## dimanganese nitride in #58
PBEsol results
volume: 9 Å³ per atom

## cubic BaOsO₃, at 16 GPa
HSE06 results
volume: 12 Å³ per atom

## Ga6P5As in P-4m2
GFN1-xTB (tight binding) results
volume: 23 Å³ per atom

## SrPt₅ in #191, +2.4% biaxial strain in the (10-10) plane
HSE06 results
volume: 19 Å³ per atom
expt.: unstrained SrPt5 (P6/mmm): volume = 18.35 Å³/atom (diffraction)

## Rh2GaB2 in I4/mmm
vdW-DF-C09 results
volume: 11 Å³ per atom

## SnGeTe₂ in #123
revPBE0 results
volume: 30 Å³ per atom

## low cristobalite (silica), +0.5% biaxial strain in the (001) plane
HSE06 results
volume: 15 Å³ per atom
expt.: unstrained SiO2 (P41212): volume = 14.40 Å³/atom (338 K, diffraction)

## La₂Lu₄CuAg in #107
r2SCAN results
volume: 28 Å³ per atom

## Nb3C2 in P4/mbm
PBEsol results
volume: 12 Å³ per atom

## Ca4Cd4Si3Ge in I4mm
r2SCAN results
volume: 23 Å³ per atom

## ScPt₅Al₂ in #139
HSE06 results
volume: 15 Å³ per atom

## Mg₂KInS₄ in #121
r2SCAN+D4 results
volume: 25 Å³ per atom